Computed values

DFT-r2SCAN predicts that a S$_{\mathrm{Se}}$ center (site 2 of 3) in PtSeTe in Cm, #8 (sublattice concentration 1/9) (remark: doubtful: it includes the strain energy of another functional's geometry) has a ΔE$_{sub}$ of 0.12 eV.

DFT-PBE predicts that Ga substituting for Zn (site 2 of 2) in MgCdZn2S4 in R3m (1 in 8) (remark: doubtful) has a ΔE$_{sub}$ of 1.26 eV.

DFT-PBEsol predicts that LiHg$_{3}$ in P6$_{3}$/mmc, #194 (biaxially strained by +1.2% in the (0001) plane) has an a-axis lattice constant of 6.318 Å and a lattice constant c of 4.710 Å. In the lab, unstrained LiHg3 (Ni3Sn type, P63/mmc) shows a = 6.24, c = 4.79 Å.

DFT-PBE predicts that scandium aluminate in R3c, #161 has an a-axis lattice constant of 5.103 Å, a lattice constant c of 13.31 Å, a theoretical density of 3.980 g/cm³, a mean distance to the closest neighbouring atom of 1.926 Å and a min. internuclear distance of 1.890 Å. When ScAlO3 (perovskite, Pnma) is measured, the density is 4.28 g/cm³.

DFT-r2SCAN predicts that the (11-20) GeSi$_{3}$C$_{3}$Sn surface in P3m1, #156 (slab thickness = 8.5 Å) has a density of states within about 0.2 eV of the Fermi energy of 0.288 states/eV per atom.

PET-OMat-S (machine-learned potential) predicts that an isolated sheet of CdI2-type platinum diselenide (1L nanosheet) (remark: doubtful: it includes the strain energy of another functional's geometry) has a ΔH$_{f}$ of -0.39 eV per atom.

vdW-DF predicts that the (110) zinc-blende cadmium telluride surface (slab thickness = 6.9 Å) has an EA of 3.50 eV. Experimentally, CdTe (cubic, F-43m) has an electron affinity of 4.28 eV.

HSE06@PBE gives the (010) monoclinic hafnium oxide surface in P2$_{1}$/c, #14 (slab thickness = 10.4 Å) a calculated lowest direct band-gap energy E$_{dir}$ of 3.321 eV. As measured, bulk HfO2 (monoclinic, P21/c) has a smallest direct gap of 5.61 eV (powder, 300 K, diffuse reflectance).

HSE06@PBE gives a neutral Cd interstitial in H2CdO2 in P-3m1 (under +1% of biaxial strain in the (0001) plane (on the ordered crystal's own axes), 45-atom cell) a calculated largest E$_{g}$ near the Fermi energy of 2.072 eV and a calculated occupied-unoccupied gap of 2.072 eV. In the lab, H2CdO2 (P-3m1) shows a band gap of 4.45 eV (nanostructure, 40 nm, optical absorption).

PBE+D3(BJ) gives a sheet of SbBr3 in C2/m (2 layers) a mean distance to the closest neighbouring atom of 2.830 Å, a height difference Δz between the highest and lowest atoms of 9.758 Å and a mean interlayer d-spacing of 6.446 Å.

DFT-r2SCAN gives Ga$_{2}$AlIn$_{3}$P$_{4}$As$_{2}$ in Cm, #8 a theoretical density of 4.574 g/cm³, a mean distance to the closest neighbouring atom of 2.451 Å, an a-axis lattice constant of 17.76 Å, a lattice parameter b of 4.059 Å, a lattice constant c of 8.115 Å and a β angle of the conventional unit cell of 103.1 °.

DFT-PBEsol predicts that Sb substituting for Mg in MgZn2O3 in P-3m1 (under +3% of biaxial strain in the (0001) plane ({111} on the underlying cubic axes), 1 in 4) has an a-axis lattice constant of 3.102 Å, a lattice constant c of 7.459 Å, an average distance from the dopant site to its 6 nearest neighbors of 2.273 Å and a change in cell volume per atom of 3.971 %.